| Formula | Space group | Case | Functional | Remark | Result | experimental value |
|---|---|---|---|---|---|---|
| PtCuAl4 | Cmme | (110) surface, 8.9 Å film | PBE | - | electron work function 4.26 eV | - |
| Bi2FeAlO6 | R3 | Pb substituting for Bi (site 2 of 2), 1 in 6 | PBE | - | maximum atom-resolved spin moment 3.947 μ_B | - |
| SnSSe | P3m1, No. 156 | neutral interstitial H atom (Hᵢ), 36-atom simulation cell, with respect to the elemental phases | r2SCAN+D3(BJ) | doubtful: it includes the strain energy of another functional's geometry | formation energy E_f 0.86 eV | - |
| GeTi3O8 | C222 | N substituting for O (site 1 of 3), 12.5% N | r2SCAN | - | total spin magnetic moment of the cell 1 μ_B; maximum atom-resolved spin moment 0.538 μ_B | - |
| NbSe2 | - | sheet, under +2.4% of biaxial strain in its plane | PBEsol | - | electron work function 5.68 eV | - |
| (11-20)-oriented Ge₃SSeTe surface | P3m1, No. 156 | 9.9 Å thin film | HSE06 | - | E_vac − E_CBM 3.97 eV | - |
| Pd2Se3S | P21 | I substituting for S, 1 in 4 | SCAN | doubtful: it includes the strain energy of another functional's geometry | substitutional energy 1.15 eV | - |
| In₃Al₂N₅ | R3m, No. 160 | - | PBE | - | lattice constant a 3.378 angstrom; c-axis lattice parameter 41.90 angstrom | - |
| MgZn2O3 | Cm | - | PBE | - | lattice constant a 11.94 angstrom; lattice constant b 3.298 angstrom; c-axis lattice parameter 7.745 angstrom; calculated density 4.561 g/cm3; average nearest-neighbor distance ⟨dNN⟩ 1.994 angstrom; conventional-cell β 104.2 ° | - |
| Pb₄SOSeTe | P2/m, No. 10 | - | MACE-MPA-0 (machine-learned potential) | - | heat of formation -0.54 eV per atom | - |
| Li₂TeO₃ | C2/c, No. 15 | ultrathin sheet, 2-layer slab | MACE-MPA-0+D3(BJ) (machine-learned potential) | - | energy of cleavage 0.39 J m⁻² | - |
| (10-10)-oriented Pb₄S₃Se surface | R-3m, No. 166 | 3.6 Å thin film | LDA | - | E_vac − E_CBM 4.18 eV | - |
| Th₃Tl₅ | Cmcm, No. 63 | - | PBEsol | - | N(E) within ~0.4 eV of EF 0.621 states/eV per atom | - |
| Cu | Fm-3m | (110) surface, 14.2 Å film | PBE | - | surface energy 1.53 J m⁻² | Cu (Fm-3m): mean surface energy 1.67 J/m² (near melting point) |
| HfTiSi₂ | - | (100) thin film, ~7 Å thick, indexed on the ordered crystal's axes | r2SCAN+rVV10 | - | electron work function 3.83 eV | - |
| (010)-oriented CoCuAl₂ surface | Cmmm, No. 65 | 14.0 Å thin film | LDA | - | average nearest-neighbor distance ⟨dNN⟩ 2.384 angstrom; vertical distance between the film's topmost and bottommost nuclei 12.71 angstrom; closest atom–atom distance 2.316 angstrom | - |
| BaPt₅ | P6/mmm, No. 191 | Ag-for-Pt substitution (Ag(Pt)) (6-fold site), with 3.33% silver | PBE | doubtful: the average over energy may be far from the value at the Fermi level itself, and can even change the other way | N(E) within ~0.4 eV of EF 0.725 states/eV per atom | - |
| Pt₂SiGe | Pmc2₁, No. 26 | - | PBE | - | N(E) within ~0.2 eV of EF 0.246 states/eV per atom | - |
| Ge₄S₂TeSe | Pc, No. 7 | - | GLLB-SC | - | conduction-band effective mass 0.33 m_e | - |
| V₂TaMoC₄ | C2/m, No. 12 | - | PBE | - | N(E) within ~0.4 eV of EF 0.482 states/eV per atom | - |
| InGaSe₂ | P-6m2, No. 187 | neutral Se-on-Ga antisite (Se(Ga)), 32-atom simulation cell, with respect to the elemental phases | PBE+D3(BJ) | doubtful | formation energy E_f 2.13 eV | - |
| CdZnCl₄ | C2/m, No. 12 | ultrathin sheet, 2-layer slab | PET-OMat-S+D3(BJ) (machine-learned potential) | - | energy of cleavage 0.21 J m⁻² | - |
| (11-20)-oriented BaAgAs surface | P6₃/mmc, No. 194 | 9.0 Å thin film | optB88-vdW | - | E_vac − E_CBM 3.15 eV | - |
| cubic CdF₂ | - | - | PBE | - | V/N 13.8 Å^3/atom | volume 13.03 Å³/atom (diffraction) |
| Sr₂HfRuO₆ | C2/m, No. 12 | La-for-Sr substitution (La(Sr)), 1 out of 8 | PBE | - | N(E) within ~0.4 eV of EF 0.323 states/eV per atom; spin polarisation near the Fermi level -80.44 %; total spin magnetic moment of the cell 7 μ_B; maximum atom-resolved spin moment 0.976 μ_B | - |
| (010)-oriented SnGe₂STe₂ surface | Cm, No. 8 | 8.4 Å thin film | r2SCAN | - | calculated electronic band gap 0.93 eV | - |
| (100)-oriented β-NaFeO2-type ZnGeN₂ surface | - | 8.2 Å thin film | PBEsol | - | average nearest-neighbor distance ⟨dNN⟩ 1.834 angstrom; vertical distance between the film's topmost and bottommost nuclei 6.598 angstrom; closest atom–atom distance 1.757 angstrom | - |
| Ni4GeSi3 | R3 | - | r2SCAN | - | N(E) within ~0.4 eV of EF 0.352 states/eV per atom | - |
| (100)-oriented CoNiSi₂ surface | P2₁, No. 4 | 13.4 Å thin film | PBE | - | N(E) within ~0.2 eV of EF 0.365 states/eV per atom | - |
| WMoSe₂Te₂ | P3m1, No. 156 | Cr-for-W substitution (Cr(W)), 1 out of 4 | vdW-DF-cx | doubtful: it includes the strain energy of another functional's geometry | substitutional energy 0.20 eV | - |
| Li₄Al₃GaO₈ | P1, No. 1 | - | PBEsol | - | heat of formation -2.62 eV per atom | - |
| ZrTi₄N₅ | C2/m, No. 12 | - | r2SCAN | - | lattice constant a 10.12 angstrom; lattice constant b 3.049 angstrom; c-axis lattice parameter 7.479 angstrom | - |